Simulation summary

At the GGA-PBE level, RbK2Mn2F7 in I4/mmm (+1.5% biaxial strain in the (001) plane) (remark: not the ground state) shows a volume of 17 Å³ per atom.
At the GGA-PBEsol level, CaGeLi2O4 in No. 121 (-1.5% (001) biaxial strain, out-of-plane dimension fixed) shows a mean distance to the nearest neighbour of 1.876 Å, a shortest distance from O to its first shell of neighbours of 1.765 Å and a longest distance from O to its first shell of neighbours of 1.928 Å.
At the GGA-PBEsol level, AgCu2Ni in No. 11 shows a density of states within about 0.2 eV of the Fermi level of 0.522 states/eV per atom.
At the RPBE level, Co6Ga2Mn3Sn in No. 164 (uniaxial strain ε = -3.6% along [0001]) shows a magnetic moment of 1.1 μB per atom.
According to LDA, Be2CLi2Se in No. 99 has a calculated smallest direct gap of 1.771 eV.
At the GGA-PBEsol level, ordered Sn0.625Ge0.375 in No. 8 (Cm configuration, 62% heteroatomic pairs) shows a density of states within about 0.2 eV of the Fermi level of 0.075 states/eV per atom and an energy relative to the Cm order with 75% unlike pairs of -0.486 meV/atom.
At the GGA-PBEsol level, Co3Pd3Sb2 in No. 99 (using the Co3Ni3Sb2 cell parameters) shows a magnetic moment of 0.1 μB per atom.
Experimentally, unstrained S2Si (bulk chain structure of edge-sharing tetrahedra, Ibam) has a highest zone-centre phonon of 630 cm⁻¹ (Raman). According to PET-OMat-S (machine-learned potential), tetragonal S2Si (+1.5% (001) biaxial strain, out-of-plane dimension fixed) (remark: without LO-TO splitting) has a highest zone-center phonon of 522 cm⁻¹.
At the GGA-PBE level, MoNiSi in No. 216 shows a formation energy of 0.0 eV per atom.
At the GGA-PBEsol level, CuLiNa2S2 in No. 187 shows a volume of 17 Å³ per atom.
At the GGA-PBE level, Co2Cu2Ni3 in No. 160 (-3% (0001) biaxial strain, out-of-plane dimension fixed) shows a density of states within about 0.2 eV of the Fermi level of 0.936 states/eV per atom, a spin polarisation near the Fermi level of -61.65 %, a largest spin moment on one atom of 1.719 μB, an energy relative to the unstrained cell of 31.59 meV/atom and a mean in-plane stress, positive in tension of -16.53 GPa.
According to LDA, HfReS2Se2 in No. 156 has a density of states within about 0.2 eV of the Fermi level of 0.534 states/eV per atom.
According to PBE+U, Cs3F9Mn2 in No. 194 has a volume of 20 Å³ per atom.
According to rVV10, an isolated sheet of CuInP2Se6 (uniaxial Δa/a_0 = +2%, with a the shortest lattice vector) has an electron affinity of 4.6 eV.
According to GGA-PBE, LiPSe2 in Cc (+0.8% biaxial strain in the (100) plane) has a hole mass (harmonic mean over directions) of 0.629 m_e, an energy relative to the unstrained cell of 0.436 meV/atom and a mean in-plane stress, positive in tension of 0.440 GPa.
At the PET-MAD-S 1.6 (machine-learned potential) level, tetragonal O3W in No. 130 shows an energy relative to the Pbcm structure of 4.02 meV/atom.
According to SevenNet-l3i5 (machine-learned potential), Co7Mo3Nb2W in No. 160 has an elastic constant C44 of 68.28 GPa, a Poisson's ratio (Hill average) of 0.334, a longitudinal speed of sound in a polycrystal of 5.791 km/s, a transverse speed of sound in a polycrystal of 2.891 km/s and an elastic Debye temperature of 409.9 K.
At the r2SCANh level, CGeO4 in No. 9 shows a calculated smallest direct gap of 5.236 eV.
According to GGA-PBEsol, CoCu in P3m1 has a density of states within about 0.2 eV of the Fermi level of 0.599 states/eV per atom, a mean Fermi velocity of 4.286 10⁵ m/s, a spin polarisation near the Fermi level of -44.84 %, a largest spin moment on one atom of 1.563 μB, a Drude plasma energy (mean over directions) of 6.327 eV and a Drude plasma energy (in the basal plane) of 6.730 eV.
According to PBE+D3(BJ), ordered In0.25Ga0.75Te in No. 156 (uniaxial strain ε = +1% along [1-100]) has an energy relative to the unstrained cell of 0.508 meV/atom and a uniaxial stress, positive in tension of 0.584 GPa.
According to r2SCANh, AlGa2Sb3 in No. 156 (P3m1 configuration, 17% heteroatomic pairs) has a calculated band gap of 0.9 eV.
According to rev-vdW-DF2, ordered Ge0.5Si0.5C in No. 187 (at 2 GPa) has a change in volume of -5.854 %.
At the WC+SOC level, a sheet of TiS2 (on the lattice of SnS2) shows a hole mass (harmonic mean over directions) of 0.157 m_e.
According to PBE+D3(BJ), S8SnTiZr2 in No. 10 has a lattice constant a of 6.265 Å, a lattice constant b of 3.577 Å, a lattice constant c of 11.29 Å, a density of 3.973 g/cm³, a mean distance to the nearest neighbour of 2.511 Å and a β of the conventional cell of 90.45 °.